Compound	Space group	Case	Theory	Remark	Result	experimental value
Pd2Ti3 (110) surface	P4/mmm, tetragonal	8.0 Å film	MACE-MPA-0 (machine-learned potential)	-	γ_surf 1.67 J/m^2	-
PbFCl-type CaHCl	P4/nmm	Br substituting for Cl, 1 in 16	optPBE-vdW	doubtful: it includes the strain energy of another functional's geometry	substitution energy E_sub 0.56 eV	-
V3S4	C2/m	-	MACE-MPA-0 (machine-learned potential)	-	E_form -0.98 eV per atom	-
ordered Ta1.5Nb0.5WRu	Pmm2, orthorhombic	-	HSE	doubtful: the average over energy may be far from the value at the Fermi level itself, and can even change the other way	density of states within about 0.4 eV of the Fermi energy 0.301 states/eV per atom	-
WNbSe3Te	P3m1, trigonal	As atom occupying a Te lattice site (As_Te) (site 2 of 2), 1 in 6	rVV10	-	substitution energy E_sub 0.58 eV	-
AgRbC2 (110) surface	P4/mmm, tetragonal	18.9 Å film	MS-PBEl	-	valence band maximum below the vacuum level 4.89 eV	-
TiLaGe3	P63/mmc, hexagonal	neutral missing Ge atom (v_Ge), 30-atom cell	r²SCAN	-	density of states within about 0.4 eV of the Fermi energy 0.383 states/eV per atom	-
Zn5Pd6Hf (010) surface	Cmmm, orthorhombic	6.0 Å film	HSE	doubtful: it includes the strain energy of another functional's geometry	γ_surf 1.34 J/m^2	-
ordered Sr0.5Ca0.5Pt4B	P-31m, trigonal	neutral missing Pt atom (v_Pt) (6-fold site), 36-atom cell, from the pure elements	HSE	doubtful: it includes the strain energy of another functional's geometry	defect formation enthalpy ΔHf 0.88 eV	-
Ir3Zr2Mg	P4/mmm, tetragonal	Ru atom occupying an Ir lattice site (Ru_Ir) (next to 6 Ir, 4 Mg and 4 Zr), 1 in 12	LDA	doubtful: it includes the strain energy of another functional's geometry	substitution energy E_sub 0.43 eV	-
Y3C (11-20) surface	R-3m, rhombohedral	8.9 Å film	HSE	-	density of states within about 0.2 eV of the Fermi energy 0.680 states/eV per atom	-
Co5Ir3	I4/mmm, tetragonal	Fe atom occupying a Co lattice site (Fe_Co) (next to 8 Co and 4 Ir), 1 in 20	GGA-PBEsol	-	density of states within about 0.4 eV of the Fermi energy 1.389 states/eV per atom; electron spin polarization in an energy window around EF -8.42 %; total spin moment ms of the cell 27.78 Bohr magnetons; maximum atom-resolved spin moment 2.641 Bohr magnetons	-
Pb7S2Se2Te3	P-1, triclinic	neutral missing Pb atom (v_Pb) (next to 2 Se and 4 Te), 28-atom cell	r²SCAN	-	calculated largest Eg near the Fermi energy 1.035 eV; calculated occupied-unoccupied gap 0.000 eV	-
Zr3Sc2N4 (10-10) surface	P-3m1, trigonal	11.1 Å film	LDA	doubtful: it includes the strain energy of another functional's geometry	γ_surf 2.86 J/m^2	-
Zn2AuLa (001) surface	Cmcm, orthorhombic	10.1 Å film	r²SCAN	-	average nearest-neighbor distance 2.711 Å; vertical distance between the film's topmost and bottommost nuclei 9.069 Å; minimum interatomic distance 2.507 Å	-
Ga4CdSb4Te	Cm, monoclinic	-	SG4	-	volume 29.5 A^3/atom	-
TlSe-type In0.5Ga0.5Te	I4/mcm, tetragonal	-	GGA-PBEsol	-	E_form -0.27 eV per atom	-
Al2MgSe4	I-4, tetragonal	neutral missing Mg atom (v_Mg), 35-atom cell, from the pure elements	MACE-MPA-0 (machine-learned potential)	-	defect formation enthalpy ΔHf 3.73 eV	-
Pd9ZrSb2	P4/mmm, tetragonal	-	LAK	-	density of states within about 0.4 eV of the Fermi energy 0.436 states/eV per atom	-
Al3Au2RhHf3 (10-10) surface	P-62m, hexagonal	17.3 Å film	MS-B86bl	doubtful: it includes the strain energy of another functional's geometry	γ_surf 2.00 J/m^2	-
Mg2Si (10-10) surface	P-62m, hexagonal	6.1 Å film	r²SCAN	-	E_vac − EF 3.96 eV	-
ordered GaP0.5Sb0.5 (11-20) surface	P3m1, trigonal	4.1 Å film	LDA	-	valence band maximum below the vacuum level 5.52 eV	-
ordered Sn0.75Ge0.25SSe	-	2D slab	HSE	-	unit-cell edge length a 3.690 Å; unit-cell edge length b 12.74 Å; thickness d from the bottommost to the topmost atom 3.307 Å	-
Sn3IrCa (100) surface	I4mm, tetragonal	9.5 Å film	HSE	doubtful: it includes the strain energy of another functional's geometry	γ_surf 0.68 J/m^2	-
TaW2SnS8	-	neutral S vacancy (next to 2 Sn and 1 W) in a sheet, 36-atom cell	BLYP	-	density of states within about 0.4 eV of the Fermi energy 0.242 states/eV per atom	-
MgHfTiO5	Cmc21	-	SevenNet-0 (machine-learned potential)	-	vt (polycrystal) 3.329 km s⁻¹; ΘD (elastic) 476.9 K	-
WPdNi4	F-43m	neutral W vacancy, 24-atom cell, from the pure elements	GGA-PBEsol	-	defect formation enthalpy ΔHf 3.20 eV	-
Ag2Pt3	-	slab cut parallel to the (0001) plane, about 12 Å thick, with Ni for the outermost Pt	GGA-PBEsol	-	magnetic moment 0.22 μB/atom	-
ordered HfS1.25Se0.5Te0.25	Cm, monoclinic	As atom occupying a S lattice site (As_S) (site 2 of 5), 1 in 20	r2SCAN+rVV10	-	density of states within about 0.4 eV of the Fermi energy 0.086 states/eV per atom	-
chalcopyrite ZnSiAs2	I-42d	Br substituting for As, 1 in 16	GGA-PBEsol	-	calculated largest Eg near the Fermi energy 0.366 eV; calculated occupied-unoccupied gap 0.366 eV	undoped ZnSiAs2 (I-42d): band gap = 1.7 eV
Ir3MoTi4 (100) surface	I4/mmm, tetragonal	10.9 Å film	GGA-PBEsol	-	E_vac − EF 4.62 eV	-
shandite-type Sn2Co3Se2	-	-	LDA	-	density of states within about 0.4 eV of the Fermi energy 0.852 states/eV per atom; electron spin polarization in an energy window around EF -0.85 %; maximum atom-resolved spin moment 0.226 Bohr magnetons	-